AlZrIn6 [P4/mmm] by DFT (PBEsol) (remark: without LO-TO splitting) -> top zone-centre optical mode 167 cm-1
zinc blende AlSb, -3.6% biaxial strain in the (001) plane, other dimensions held by DFT (PBEsol) (remark: without LO-TO splitting) -> top zone-centre optical mode 342 cm-1; vs experiment: unstrained AlSb (F-43m): highest zone-centre phonon 319 cm⁻¹ (infrared reststrahlen reflectivity)
Cs2YbCl4 [I4/mmm, #139] by SevenNet-0+D3(BJ) (machine-learned potential) (remark: without LO-TO splitting) -> top zone-centre optical mode 238 cm-1
InAl2P3 [Immm] by hybrid DFT (HSE06) (remark: without LO-TO splitting) -> top zone-centre optical mode 326 cm-1
beta-V2O5 [P21/m], +2.4% uniaxial strain along [100] by r2SCAN+D3(BJ) (remark: without LO-TO splitting) -> top zone-centre optical mode 1101 cm-1; vs experiment: unstrained V2O5 (P21/m): highest zone-centre phonon 1017 cm⁻¹ (powder, Raman spectroscopy)
scheelite-type PbMoO4, at 6 GPa by DFT (PBEsol) (remark: without LO-TO splitting) -> top zone-centre optical mode 876 cm-1; vs experiment: PbMoO4 (tetragonal wulfenite, I41/a) at ambient pressure: highest zone-centre phonon 876 cm⁻¹ (powder, Raman spectroscopy)
Nb4GePN2 [P-6m2, #187] by hybrid DFT (HSE06) (remark: without LO-TO splitting) -> top zone-centre optical mode 535 cm-1
LaFe2Si [R-3m] by DFT (r2SCAN) (remark: without LO-TO splitting) -> top zone-centre optical mode 398 cm-1